DFT results

Calculations on the RaCd2P2 (11-20) surface (P-3m1, #164) (11.0 Å thick layer) with BEEF-vdW yield a calculated band-gap energy of 0.5 eV.
Calculations on MgNi6P4 (P-6m2, #187) with r2SCAN-L yield a calculated band-gap energy of 0.0 eV.
With GGA-PBEsol, we obtain for a thin film exposing the (110) face of Sr3Pd2Ge4 (~8 Å thick, indexed on the ordered crystal's axes, outermost Pd replaced by Pt) a work function of 3.5 eV.
With HSE, we obtain for double perovskite barium holmium niobate a magnetic moment of 0.4 μB/atom.
With r²SCAN, we obtain for Ba4NaAgLi2Te4F4 (I-42m, #121) a formation energy per atom of -2.5 eV/atom.
Calculations on Ba6Sc3AlO12 (Amm2, #38) with SevenNet-0 (machine-learned potential) yield a formation energy per atom of -3.0 eV/atom.
Calculations on neutral interstitial Sr in SrCu (Pnma, #62) (Sr-rich limit, 32-atom supercell) with r2SCAN+SOC (remark: doubtful: it includes the strain energy of another functional's geometry) yield a formation energy of 2.0 eV.
With r2SCAN-L, we obtain for Nb substituting for Ti in TiPdSi (Pnma) (1 in 8) a substitution energy E_sub of 0.4 eV.
With r2SCAN+D3(BJ)-ATM, we obtain for the Ti4SiC2S (11-20) surface (P-6m2, #187) (4.6 Å thick layer) a surface energy γ of 2.6 J/m2.
With HSE, we obtain for the (11-20) surface of MgZn2O3 (P-3m1) (7.5 Å film) a calculated band-gap energy of 2.0 eV. In the lab, MgZn2O3 (alloy, P63mc) shows a band gap of 3.99 eV (film, optical transmission).
With r²SCAN, we obtain for ScGa4Al3N8 (Cm) a lattice constant a of 11.70 angstrom, a b of 3.191 angstrom and a length of lattice vector c of 11.06 angstrom.
Calculations on the (11-20) surface of LaMnSbO6 (P312) (7.7 Å film) with HSE yield a surface energy γ of 1.4 J/m2.